Computed values

1. CuLuB5O10 (#72): r²SCAN volume 9.7 Å³ per atom [observed: CuLuB5O10 (Iba2): volume 9.70 Å³/atom (diffraction)]
2. VCl2F2 (#139), bands: r2scan: r²SCAN width of the frontier d band 1.58 eV, strongest hopping in the frontier d bands 0.193 eV, dimensions in which the strong hoppings join the ions 2, spread of the frontier d orbitals' levels 0.21 eV
3. Pb2MgTeO6 (R-3): r2SCANh calculated band gap 4.17 eV
4. Mo4LaO12 (#229), no spin: r²SCAN density 5.22 g/cm³, cohesive energy 5.94 eV/atom, states at Fermi level 0.212 per eV per atom